{"compound": "manganese palladium fluoride MnPdF4", "space_group": "Cmmm", "system": "AFM, alternating (010) planes", "method": "PBEsol", "density of states within about 0.4 eV of the Fermi level [states/eV per atom]": 0.551, "largest spin moment on one atom [μB]": 3.496}
{"compound": "rocksalt InAs", "space_group": "Fm-3m", "system": "+0.8% uniaxial strain parallel to [110]", "method": "PBEsol", "volume [Å³ per atom]": 22.7, "lab value": "unstrained InAs (F-43m): volume 27.79 Å³/atom (diffraction)"}
{"compound": "zirconium titanium niobium nitride ZrTiNb2N4", "space_group": "C2/m", "method": "PBE", "volume [Å³ per atom]": 10.9}
{"compound": "Al3As2Sb", "space_group": "P3m1", "system": "(10-10)-plane biaxial strain: +0.5%", "method": "r2SCAN", "volume [Å³ per atom]": 25.2}